We ran DFT-PBE on the (001) surface of SrCaGe in Pnma (4.6 Å film) and found that its average distance from each atom to its closest neighbor is 2.996 Å, its geometric slab thickness excluding atomic radii is 2.735 Å and its shortest interatomic distance is 2.946 Å.
We ran DFT-PBE on a (001) film of LuBi (about 12 Å thick, with Sb for the outermost Bi) and found that its average distance from each atom to its closest neighbor is 3.050 Å, its thickness d from the bottommost to the topmost atom is 9.552 Å and its nearest-neighbour distance from a substitution site to the rest of the slab is 3.077 Å.
We ran rev-vdW-DF2 on a two-dimensional (2D) nanosheet of rhombohedral CrCl3 (2 layers) and found that its cleavage energy Ecl is 0.23 J/m².
We ran DFT-PBEsol on orthorhombic MgY2GeSb in Pmc21 and found that its E_form is -0.82 eV per atom.
When a neutral vacant Hf site (site 1 of 2) in monoclinic Hf2ZrTiO8 in Pm (24-atom cell) is calculated with DFT-PBE, the mean outward NN displacement Δr around the defect is 0.174 Å and the maximum atomic displacement in the host lattice is 0.363 Å.
We ran DFT-PBEsol on a (100)-oriented slab of SrSnP (about 9 Å thick (on the ordered crystal's own axes), with Cd for the outermost Sn) and found that its workfunction is 3.69 eV.
When GeSi3 in Cm is calculated with DFT-PBEsol, the G_VRH is 59.39 GPa, the VRH Young's modulus is 145.3 GPa, the Poisson's ratio from the Hill-averaged bulk and shear moduli is 0.224, the aggregate compressional wave velocity VP is 7.270 km/s, the speed of sound (shear waves, polycrystal) is 4.338 km/s and the Debye temperature ΘD from the average sound velocity is 521.1 K.
When the tetragonal ordered Sc0.75Ga0.25N(100) surface in I4/mmm (11.2 Å film) is calculated with DFT (LDA), the theoretical band-gap energy is 0.82 eV.
When rutile TiO2 in P42/mnm is calculated with Buckingham (force field), the atomic volume is 10.1 A^3/atom. In experiments on TiO2 (P42/mnm), the volume is 10.38 Å³/atom (diffraction).
We ran vdW-DF2 on Ni2B in I4/mcm and found that its DOS within ~0.4 eV of EF is 0.601 states/eV per atom.
When the trigonal BAlN2(11-20) surface in P3m1 (4.3 Å film) is calculated with PBE+D3(BJ), the VBM depth below vacuum is 4.92 eV.
We ran AM05 on tetragonal GeAlAsSe in P4/mmm (remark: doubtful) and found that its Fermi-surface average of vF is 7.434 10⁵ m/s.